formula	symmetry	system	theory	remark	result	experiment
PtS₈Sn₃	P1̄	-	PBE+D3(BJ)	-	unit-cell edge length a 3.643 Å; unit cell dimension b 6.299 Å; c-axis lattice parameter 11.71 Å	-
GeSb₂Te₄	R3m	-	rev-vdW-DF2	-	unit-cell edge length a 4.275 Å; c-axis lattice parameter 41.36 Å; mass density 6.289 g/cm³; mean distance to the closest neighbouring atom 2.984 Å; mean interlayer d-spacing 13.79 Å	GeSb2Te4 (stable, layered, R-3m): density = 6.467 g/cm³ (calculated from lattice parameters)
C₂HfTa	P4/mmm	F_C defect (next to 2 Hf and 4 Ta), 1/16 substitution	r²SCAN	-	unit-cell edge length a 3.236 Å; c-axis lattice parameter 4.529 Å; mean dopant-site bond length (CN = 6) 2.474 Å; atomic volume change ΔΩ/Ω0 1.295 %	-
Hf₂N₄TiV	Cmmm	Zr_Hf defect, dopant: Zr, 25%	GGA-PBEsol	-	unit-cell edge length a 6.164 Å; unit cell dimension b 8.709 Å; c-axis lattice parameter 3.093 Å; mean dopant-site bond length (CN = 6) 2.199 Å	-
S₈TaW₃	P6̄m2	-	PBE+D3(BJ)	-	unit-cell edge length a 3.191 Å; c-axis lattice parameter 24.13 Å	-
Ge₃SSeTe	Cm	-	GGA-PBEsol	-	unit-cell edge length a 7.051 Å; unit cell dimension b 3.960 Å; c-axis lattice parameter 9.616 Å	-
B₄TaZn	Pmmm	C_B defect (site 2 of 2), dopant: C, 6.25%	GGA-PBE	-	unit-cell edge length a 3.039 Å; unit cell dimension b 3.418 Å; c-axis lattice parameter 5.278 Å; mean dopant-site bond length (CN = 3) 1.653 Å; atomic volume change ΔΩ/Ω0 -0.093 %	-
AlNb₂	P6₃/mmc	-	GGA-PBEsol	-	unit-cell edge length a 4.633 Å; c-axis lattice parameter 5.421 Å	-
Te₂W	Pmn2₁	Cl_Te defect (site 3 of 4), 1/16 substitution	PBE+D3(BJ)	-	unit-cell edge length a 3.464 Å; unit cell dimension b 6.238 Å; c-axis lattice parameter 13.78 Å; mean dopant-site bond length (CN = 3) 2.475 Å; atomic volume change ΔΩ/Ω0 -0.073 %	-
LaCo2C2	I4/mmm	-	GGA-PBEsol	-	unit-cell edge length a 3.334 Å; c-axis lattice parameter 10.61 Å	-
rock-salt PbSe	Fm3̄m	-	r²SCAN	-	unit-cell edge length a 6.182 Å	a = 6.14 Å (cubic)
PdTi₂Zn	P4/mmm	Co_Pd defect, biaxial ε∥ = -1% on (001), doping level 1/8	GGA-PBEsol	-	unit-cell edge length a 3.157 Å; c-axis lattice parameter 5.996 Å; mean dopant-site bond length (CN = 14) 2.846 Å; atomic volume change ΔΩ/Ω0 -0.697 %	-
Li₃Mg₂	P1̄	-	GGA-PBE	-	unit-cell edge length a 2.994 Å; unit cell dimension b 4.814 Å; c-axis lattice parameter 7.627 Å	-
Ag₂O₄SiZn	Pc	-	r²SCAN	-	unit-cell edge length a 5.485 Å; unit cell dimension b 5.447 Å; c-axis lattice parameter 8.792 Å	a = 5.42 Å (powder X-ray diffraction, on the paper's own axes)
CuGa₂LiS₄	I4̄2m	-	GGA-PBEsol	-	unit-cell edge length a 5.264 Å; c-axis lattice parameter 11.04 Å	-
CrFeO₃	R32	Mn_Cr defect, 1/8 substitution	GGA-PBEsol	-	unit-cell edge length a 4.936 Å; c-axis lattice parameter 13.51 Å; mean dopant-site bond length (CN = 6) 1.952 Å; atomic volume change ΔΩ/Ω0 -0.131 %	-
CrMo₂N₄Nb	P6̄m2	Mn_Cr defect, 1/4 substitution	GGA-PBEsol	doubtful	unit-cell edge length a 2.820 Å; c-axis lattice parameter 11.06 Å; mean dopant-site bond length (CN = 6) 2.050 Å; atomic volume change ΔΩ/Ω0 0.014 %	-
N₂TaW	Pmm2	C_N defect (next to 2 Ta and 4 W), dopant: C, 4.17%	r²SCAN	-	unit-cell edge length a 2.879 Å; unit cell dimension b 8.702 Å; c-axis lattice parameter 5.017 Å; mean dopant-site bond length (CN = 6) 2.192 Å; atomic volume change ΔΩ/Ω0 0.082 %	-
m-HfO₂	-	-	GGA-PBEsol	-	unit-cell edge length a 5.078 Å; unit cell dimension b 5.157 Å; c-axis lattice parameter 5.246 Å; interaxial angle β in the conventional cell 99.65 deg	a = 5.117, b = 5.175, c = 5.291 Å (on the paper's own axes)
As₂Pd₂Sr	P4/mmm	In_Pd defect, dopant: In, 12.5%	r²SCAN	-	unit-cell edge length a 4.234 Å; c-axis lattice parameter 5.905 Å; mean dopant-site bond length (CN = 4) 2.743 Å; atomic volume change ΔΩ/Ω0 4.480 %	-
LuInScAlO6	R3	-	r²SCAN	-	unit-cell edge length a 5.350 Å; c-axis lattice parameter 13.96 Å	-
Br₄Cs₂Zn	Pnma	Te_Br defect (site 3 of 3), 1/16 substitution	GGA-PBE	-	unit-cell edge length a 10.46 Å; unit cell dimension b 7.883 Å; c-axis lattice parameter 14.21 Å; average distance from the dopant atom to the nearest neighboring atom 2.587 Å; atomic volume change ΔΩ/Ω0 1.223 %	-
CNNb₂	P6̄m2	Sb_Nb defect, dopant: Sb, 12.5%	GGA-PBEsol	-	unit-cell edge length a 3.010 Å; c-axis lattice parameter 5.782 Å; mean dopant-site bond length (CN = 6) 2.434 Å; atomic volume change ΔΩ/Ω0 3.690 %	-
Al₂AsIn₃Sb₄	Cm	-	GGA-PBE	-	unit-cell edge length a 14.99 Å; unit cell dimension b 4.489 Å; c-axis lattice parameter 11.07 Å	-
α-GeSe	Pnma	-	rVV10	-	unit-cell edge length a 11.26 Å; unit cell dimension b 3.946 Å; c-axis lattice parameter 4.508 Å; mass density 5.025 g/cm³; mean distance to the closest neighbouring atom 2.617 Å; mean interlayer d-spacing 5.632 Å	a = 10.82, c = 4.403 Å (orthorhombic black-phosphorus-like, Pnma setting, X-ray diffraction, on the paper's own axes), density = 5.529 g/cm³ (orthorhombic)
GaAl2N3	Cm	P substituting for N (site 1 of 6), 1 in 18	GGA-PBE	-	unit-cell edge length a 11.73 Å; unit cell dimension b 3.199 Å; c-axis lattice parameter 7.585 Å; mean dopant-site bond length (CN = 4) 2.223 Å; atomic volume change ΔΩ/Ω0 4.127 %	-
Cr₂MgS₄	Fd3̄m	Pd_Cr defect, dopant: Pd, 25%	r²SCAN	-	unit-cell edge length a 10.19 Å; mean dopant-site bond length (CN = 6) 2.459 Å; atomic volume change ΔΩ/Ω0 0.462 %	-
Hf₃Pd₂Si₈Zr₃	Pm	Al_Si defect (site 3 of 8), dopant: Al, 6.25%	r²SCAN	-	unit-cell edge length a 6.735 Å; unit cell dimension b 3.791 Å; c-axis lattice parameter 10.44 Å; mean dopant-site bond length (CN = 9) 2.775 Å; atomic volume change ΔΩ/Ω0 0.377 %	-
CdInSc₆	P6̄m2	W_Sc defect (site 2 of 2), 1/18 substitution	GGA-PBEsol	-	unit-cell edge length a 6.317 Å; c-axis lattice parameter 5.071 Å; mean dopant-site bond length (CN = 12) 3.054 Å; atomic volume change ΔΩ/Ω0 -2.098 %	-
MnNi₂Si	-	(110) thin film, ≈8-Å-thick layer	GGA-PBE	-	unit-cell edge length a 4.027 Å; unit cell dimension b 5.696 Å; mean distance to the closest neighbouring atom 2.418 Å; vertical distance between the top and bottom atoms 6.476 Å	-
Mo7CrN8	Cm	-	GGA-PBE	-	unit-cell edge length a 9.917 Å; unit cell dimension b 5.716 Å; c-axis lattice parameter 5.598 Å	-
AlB₂P₃	Cmc2₁	-	GGA-PBE	-	unit-cell edge length a 10.32 Å; unit cell dimension b 5.953 Å; c-axis lattice parameter 5.616 Å; mass density 2.724 g/cm³; mean distance to the closest neighbouring atom 2.052 Å; shortest interatomic contact 1.993 Å	-